crystal & space group & case & measured & theory & remark & result \\
\hline
M'-yttrium tantalate & P2/c & neutral interstitial O (O(i)), 24-atom supercell, referenced to the pure elements & - & DFT-PBE & - & defect formation enthalpy ΔHf 1.35 eV \\
K4Sn3Si9P12 & Pm & - & - & PET-OMAD-S (machine-learned potential) & - & isotropic aggregate VS 2.333 km s⁻¹; θD from elastic constants 267.1 K \\
CdZn4S3Te2 & R3m & - & - & PET-MAD-S 1.6 (machine-learned potential) & - & cell volume per atom 24.2 Å^3/atom \\
2H epsilon-gallium selenide & - & 2D form, N = 2 layers & GaSe (P-6m2): ionisation energy 5.4 eV (ultraviolet photoemission in ultrahigh vacuum) & HSE06@PBE & - & ionization potential (IP) 5.82 eV \\
ZrTiSeS5 & Pm & - & - & vdW-DF-cx & - & calculated min. direct gap 0.621 eV \\
TiSi3O8 & Cmmm & neutral missing O atom (v(O)) (site 3 of 3), 24-atom supercell & - & PBE0 & - & calculated widest DOS gap near the Fermi level EF 2.203 eV; calculated energy gap between occupied and unoccupied states 1.750 eV \\
BiSbSeTe2 & R3m & 2D form, N = 3 layers & - & PBEsol+D3(BJ) & - & energy of cleavage 0.82 J m-2 \\
rock-salt germanium telluride & - & (100) slab, thickness t = 18.0 Å & GeTe (R3m): electron affinity 4.2 eV (2e+20 carriers per cm³, from Al-Al2O3-GeTe junction, tunnelling) & DFT-PBE & doubtful: the cells may differ in a second way, such as a distortion that only some of them made, so their differences needn't come from the stated change & CBM depth below vacuum 3.76 eV \\
VCoSi & F-43m & (110) slab, thickness t = 11.5 Å & - & DFT-PBEsol & doubtful: it includes the strain energy of another functional's geometry & surface energy per unit area 3.10 J m-2 \\
GeSi9C2 & Pm & Ga substituting for Si (site 3 of 9), 1 in 18 & - & DFT-PBEsol & doubtful & average distance from the dopant site to its 2 nearest neighbors 2.130 Å \\
Ba2CdAs2 & Cmc2_1 & (100) slab, thickness t = 6.8 Å & - & DFT-r2SCAN & - & CBM depth below vacuum 2.50 eV \\
TaSiC2 & P3m1 & (11-20) surface, 4.8 Å film & - & DFT-PBE & doubtful: it includes the strain energy of another functional's geometry & surface energy per unit area 2.02 J m-2 \\
ScTaSe2Te2 & P3m1 & Bi on the Te site (Bi(Te)) (next to 3 Ta), 25% Bi-doped & - & optB88-vdW & - & electronic DOS in a window of about ±0.4 eV centered on the Fermi energy 0.565 states/eV per atom \\
HfZrSe4 & C2/m & 2D form, 1L & - & r2SCAN+rVV10 & - & CBM depth below vacuum 5.13 eV \\
CsRbSCl6 & F-43m & Se on the S site (Se(S)), 1-in-4 replacement & - & DFT-PBEsol & - & substitution energy E_sub -1.06 eV \\
TiSn2S6 & C2/m & 2D form, 1L & - & PBE+D3(BJ) & - & calculated min. direct gap 0.944 eV \\
Te8Se & C2 & (100) slab, thickness t = 7.4 Å & - & HSE06@PBE & - & calculated VBM–CBM gap 1.21 eV \\
Mo2Ta2S7Se & P3m1 & P substituting for S (site 7 of 7), 1 in 21 & - & optB88-vdW & - & electronic DOS in a window of about ±0.4 eV centered on the Fermi energy 0.355 states/eV per atom \\
TiAu2 & I4/mmm & - & - & DFT-PBE & - & electronic DOS in a window of about ±0.2 eV centered on the Fermi energy 0.565 states/eV per atom; average Fermi velocity 2.246 10⁵ m/s; DOS spin polarization near EF 39.11 %; maximum spin magnetic moment on a single atom 0.264 μ_B \\
InGa5Te6 & Cm & - & - & PBE0@PBE & - & calculated min. direct gap 1.795 eV \\
Hg2ZnTe3 & Imm2 & (010) slab, thickness t = 13.7 Å & - & revPBE+D3(BJ) & - & ionization potential (IP) 4.94 eV \\
Cs2PtC2 & P-3m1 & - & - & LAK & - & calculated VBM–CBM gap 1.39 eV \\
K4HgP2 & R-3m & - & - & HSE06@PBE & - & calculated VBM–CBM gap 1.65 eV \\
PdNiSi2 & P2_1 & - & - & DFT (LDA) & - & electronic DOS in a window of about ±0.2 eV centered on the Fermi energy 0.301 states/eV per atom \\